[vdW-DF2] Mg₃ZnO₄ in Pmmm, uniaxially strained by -3% along [010]: theoretical smallest valence-to-conduction band gap at the same k-point = 4.013 eV
[CAM-B3LYP] Ca2MgO3 in Immm, at 1.5 GPa: theoretical smallest valence-to-conduction band gap at the same k-point = 9.213 eV
[GW (G₀W₀@r²SCAN)] Cs2RbScF6 in Fm-3m, on the lattice of Cs2RbAlF6: theoretical smallest valence-to-conduction band gap at the same k-point = 10.81 eV
[B3LYP] half-Heusler LiAlSn: theoretical smallest valence-to-conduction band gap at the same k-point = 2.115 eV
[B1WC] NaBiS2 in Pm (remark: doubtful): theoretical smallest valence-to-conduction band gap at the same k-point = 0.829 eV; vs measured: NaBiS2 (alloy, Fm-3m): band gap 1.4 eV (nanostructure, optical absorption)
[HSE] LaScO3 in P63/mmc: theoretical smallest valence-to-conduction band gap at the same k-point = 5.018 eV; vs measured: LaScO3 (Pnma): band gap 6.0 eV (onset of optical conductivity)
[HSE] CdZn5SSe5 in Pm, on the lattice of MgZn5SSe5: theoretical smallest valence-to-conduction band gap at the same k-point = 2.355 eV
[HISS] BSb (boron antimonide) in P4₂/mnm: theoretical smallest valence-to-conduction band gap at the same k-point = 1.557 eV
[B3LYP] MgY₂GeN₄ in I4̄2m: theoretical smallest valence-to-conduction band gap at the same k-point = 3.604 eV
[HSE] MgLu₂GeO₆ in R3, biaxially strained by +1.2% in the (0001) plane: theoretical smallest valence-to-conduction band gap at the same k-point = 5.833 eV
[HSE] CsKBe₂Br₆ in Cm, biaxially strained by +0.75% in the (100) plane: theoretical smallest valence-to-conduction band gap at the same k-point = 5.735 eV
[HSE] PbB2SnO6 in R-3, +1% uniaxial strain along [0001]: theoretical smallest valence-to-conduction band gap at the same k-point = 5.564 eV